Computed values

crystal & symmetry & case & experiment & method & theoretical electronic band gap [eV] \\
\hline
Ta2Cr(001) slab & I4/mmm & film thickness 14.5 Å & - & PBEsol+DMFT & 0.00 \\
Cs2RhF4Cl2(100) slab & I4/mmm & film thickness 13.8 Å & - & DFT-HSE06 & 2.05 \\
MgCdS2(010) slab & Pmmn & film thickness 7.9 Å & - & WC & 1.09 \\
ZrMoN2 & Pnma & - & - & DFT-PBEsol & 0.00 \\
SrLaAgSe3 & P21/m & (100) surface, 15.3 Å film & - & DFT-HSE06 & 2.04 \\
Bi2Pd & Fm-3m & - & Bi2Pd (C2/m): band gap = 0 eV (a metal, no gap) & PBEsol+DMFT & 0.00 \\
Sr4Pt2Pd & R-3m & - & - & DFT-r2SCAN & 0.00 \\
Zr4AuGe(101) slab & P4/mcc & film thickness 6.3 Å & - & DFT (LDA) & 0.00 \\